At the DFT-PBE level, MgMnGe (P4/nmm) shows a density of states within about 0.2 eV of the Fermi level of 0.572 states/eV per atom, a spin polarisation near the Fermi level of -28.28 % and a largest spin moment on one atom of 2.198 μB. When it is measured, the ordered moment is 3.3 μB (powder, for Mn, 2 K, neutron diffraction).
According to DFT-PBEsol, CuS (F-43m) has a density of states within about 0.2 eV of the Fermi level of 0.787 states/eV per atom, a mean Fermi velocity of 5.093 10⁵ m/s, a shear modulus (Hill average) of 15.48 GPa, a Young's modulus (Hill average) of 44.09 GPa, an elastic constant C11 of 107.7 GPa and an elastic constant C12 of 91.60 GPa.
At the DFT-PBE level, rock-salt ErSb (-2% equibiaxial strain in (111)) shows a density of states within about 0.2 eV of the Fermi level of 2.972 states/eV per atom, a mean Fermi velocity of 1.028 10⁵ m/s, a spin polarisation near the Fermi level of -85.13 %, a largest spin moment on one atom of 2.551 μB, an energy relative to the unstrained cell of -27.08 meV/atom and a mean in-plane stress, positive in tension of -0.848 GPa. In the lab, unstrained ErSb (Fm-3m) shows an ordered moment of 7 μB (for Er).
According to optB88-vdW, TaSi2C3 (P3m1) has a density of states within about 0.2 eV of the Fermi level of 0.321 states/eV per atom.
According to DFT-PBEsol, Sr2N (R-3m) (+0.5% [0001] uniaxial strain) has a density of states within about 0.2 eV of the Fermi level of 0.325 states/eV per atom, a mean Fermi velocity of 4.621 10⁵ m/s, an energy relative to the unstrained cell of 0.079 meV/atom and a uniaxial stress, positive in tension of 0.218 GPa.
At the r2SCAN+SOC level, a free-standing 2D crystal of NbWS2Se2 (ε_biax = +0.75% in plane) shows a density of states within about 0.2 eV of the Fermi level of 0.479 states/eV per atom.
According to PBEsol+D3, Ga2Al2N3As (P3m1) (+2% [11-20] uniaxial strain) has a density of states within about 0.2 eV of the Fermi level of 0.159 states/eV per atom, an energy relative to the unstrained cell of 1.968 meV/atom and a uniaxial stress, positive in tension of 3.108 GPa.
At the DFT-PBE level, B1 GdN shows a density of states within about 0.2 eV of the Fermi level of 0.046 states/eV per atom, a spin polarisation near the Fermi level of 84.83 % and a largest spin moment on one atom of 7.125 μB. Experimentally, GdN (Fm-3m) has an ordered moment of 7 μB (film, 79.4 nm, for Gd, SQUID saturation magnetisation).
According to DFT-PBEsol, Ru2Ni2GeSi (P-6m2) has a density of states within about 0.2 eV of the Fermi level of 0.793 states/eV per atom.
At the DFT (LDA) level, ScNi5 (P6/mmm) (+2.4% equibiaxial strain in (10-10)) shows a density of states within about 0.2 eV of the Fermi level of 1.037 states/eV per atom, a spin polarisation near the Fermi level of -38.48 % and a largest spin moment on one atom of 0.384 μB.
According to DFT-PBE, InFeO3 (R3c) (no spin) has a density of states within about 0.2 eV of the Fermi level of 1.195 states/eV per atom.
According to BLYP, WGeSi (C2/m) (remark: doubtful) has a density of states within about 0.2 eV of the Fermi level of 0.167 states/eV per atom.
At the DFT-PBE level, AuSn8Sb (C222) (-1.5% biaxial strain in the (001) plane) shows a density of states within about 0.2 eV of the Fermi level of 0.511 states/eV per atom, an energy relative to the unstrained cell of 2.485 meV/atom and a mean in-plane stress, positive in tension of -0.923 GPa.
At the DFT-r2SCAN level, Hf4PtZn (C2/m) (lattice parameters set to Hf4PtCd values) shows a density of states within about 0.2 eV of the Fermi level of 0.586 states/eV per atom.
At the WC level, AgNiAsI (R3m) shows a density of states within about 0.2 eV of the Fermi level of 0.652 states/eV per atom and a mean Fermi velocity of 3.752 10⁵ m/s.
At the PBEsol+D3(BJ) level, GaB3N2P2 (P3m1) shows a density of states within about 0.2 eV of the Fermi level of 0.212 states/eV per atom.